First-principles data

| Compound | Space group | System | Method | Remark | Result | lab value |
|---|---|---|---|---|---|---|
| Rb2Sn2O5 | P4/mmm | - | GGA-PBE | - | length of lattice vector a 4.032 Å; cell parameter along the c axis 9.314 Å; calculated density 5.355 g/cm3; mean distance to the closest neighbouring atom 2.240 Å; minimum first-shell distance around Sn 2.026 Å; distance from tin to the furthest atom in its first coordination sphere 2.064 Å | - |
| Ga4Al4P7Sb | Pm | - | GFN1-xTB (tight binding) | - | volume 22.5 A^3/atom | - |
| Hf3W3Ga2 | R32 | (0001)-plane biaxial strain: +1% | RPBE | - | D(E) averaged from about 0.2 eV below to about 0.2 eV above EF 1.005 states/eV per atom | - |
| ordered Al0.75In0.25P | P-43m | P-43m ordered phase | HSE | - | theoretical band gap 2.46 eV | - |
| Fe2MnNi5 | Pmmm | - | SevenNet-0 (machine-learned potential) | - | lowest optical-branch frequency at the BZ center (negative for an imaginary mode) 113.5 cm^-1 | - |
| K2Hg3Pb2S8 | C2 | - | GGA-PBEsol | - | calculated density 5.274 g/cm3; mean distance to the closest neighbouring atom 2.534 Å; length of lattice vector a 10.01 Å; b-axis length 8.564 Å; cell parameter along the c axis 9.925 Å; ∠(a, c) of the conventional cell 91.37 deg | - |
| ordered W0.5Mo0.5S2 | - | two-dimensional crystal | SCAN | - | ionization energy 6.06 eV | - |
| Al2InGaSe6 | R3 | - | DFT-LDA | - | calculated density 5.555 g/cm3; mean distance to the closest neighbouring atom 2.524 Å; length of lattice vector a 6.495 Å; cell parameter along the c axis 17.49 Å; average distance from the Se site to its first coordination shell 2.570 Å | - |
| Sr2HfRuO6 | C2/m | (001)-plane biaxial strain: +1.5% | GGA-PBEsol | - | volume 12.9 A^3/atom | - |
| TeMoO6 | Pmm2 | under an applied pressure of 6 GPa | GGA-PBE | - | volume 13.6 A^3/atom | - |
| ordered Sn0.125Si0.375Ge0.5 | P-43m | (001)-plane biaxial strain: +2% | DFT-LDA | without LO-TO splitting | highest phonon wavenumber at q = 0 (without LO–TO splitting) 378 cm^-1 | - |
| Li2TiWO6 | R3 | - | PBEsol+U | doubtful | average electron effective mass 1.36 mₑ | - |
| TaSi4C5 | R3m | - | PET-OMat-S (machine-learned potential) | without LO-TO splitting | highest phonon wavenumber at q = 0 (without LO–TO splitting) 846 cm^-1 | - |
| Fe4Ti2Mn2Ge7 | I4/mmm | - | GGA-PBE | - | length of lattice vector a 13.03 Å; cell parameter along the c axis 4.997 Å | - |
| TaNb3P4 | Pm | +0.5% uniaxial strain along [001] | GGA-PBE | - | length of lattice vector a 6.377 Å; b-axis length 3.329 Å; cell parameter along the c axis 6.621 Å; calculated density 7.022 g/cm3; mean distance to the closest neighbouring atom 2.453 Å; minimum first-shell distance around Ta 2.402 Å | - |
| RbMgCoF6 | Imma | - | PBE+U | - | total magnetic moment per atom 0.00 Bohr magnetons per atom | - |
| ordered Hf0.25Zr0.75O2 | Amm2 | [100] axis strained uniaxially by +1% | GGA-PBEsol | doubtful | directionally averaged hole effective mass (harmonic mean) 1.566 mₑ | - |
| wurtzite ZnS | P63mc | started as wurtzite | PBEsol+U | doubtful: it includes the strain energy of another functional's geometry | E − E(R3m) 1.44 meV/atom | - |
| ordered Sn0.2Ge0.1Si0.7 | Cm | (010)-plane biaxial strain: +2% | PET-OMat-S (machine-learned potential) | - | volume 24.0 A^3/atom | - |
| Sn4Si3C | Pm | - | GGA-PBE | - | D(E) averaged from about 0.2 eV below to about 0.2 eV above EF 0.297 states/eV per atom | - |
| HfZrGe2O8 | Pmm2 | - | PBE+D3(BJ) | - | volume 10.7 A^3/atom | - |
| TaW3Si3Ge | Pmm2 | - | PET-OMAD-S (machine-learned potential) | - | volume 14.9 A^3/atom | - |
| YLu3Ni4Sb4 | P-43m | - | MACE-MPA-0 (machine-learned potential) | - | lowest optical-branch frequency at the BZ center (negative for an imaginary mode) 79.52 cm^-1 | - |
| Na2ZnVF7 | Imma | - | PBE+U | - | max. atomic spin moment ms 1.900 μ_B | - |
| Co3Ni2Si10 | C2/m | uniaxially strained by +2% along [010], zero transverse strain | GFN1-xTB (tight binding) | - | E_strained − E_unstrained 3.468 meV/atom; uniaxial tensile stress (negative in compression) 3.564 GPa | - |
| Au2CoSn | P-6m2 | - | GGA-PBEsol | not the ground state | D(E) averaged from about 0.2 eV below to about 0.2 eV above EF 1.261 states/eV per atom; mean Fermi speed 2.262 10⁵ m/s; spin polarisation in the vicinity of the Fermi level -71.96 %; max. atomic spin moment ms 1.790 μ_B | - |
| YCrAl3 | Pnma | - | GGA-PBE | - | volume 19.0 A^3/atom | - |
| MnAl2O4 spinel | Fd-3m | - | r²SCAN | - | theoretical Eg^dir 3.236 eV | - |
| monoclinic tungsten diphosphide | - | (100)-plane biaxial strain: +2% | GGA-PBE | - | D(E) averaged from about 0.2 eV below to about 0.2 eV above EF 0.273 states/eV per atom | - |
| HfTi2Ni3Sn3 | Imm2 | - | SevenNet-0+D3(BJ) (machine-learned potential) | - | volume 17.5 A^3/atom | - |
| monoclinic Li2MnO3 | - | - | LAK | not the ground state | max. atomic spin moment ms 2.880 μ_B | ordered moment = 2.29 μB (monoclinic layered honeycomb, single crystal, for Mn, 10 K, single-crystal neutron diffraction) |
| HfZr2N3 | Cm | +2.4% uniaxial strain along [001], other dimensions held | PET-OMAD-S (machine-learned potential) | - | E_strained − E_unstrained 8.017 meV/atom; uniaxial tensile stress (negative in compression) 8.827 GPa | - |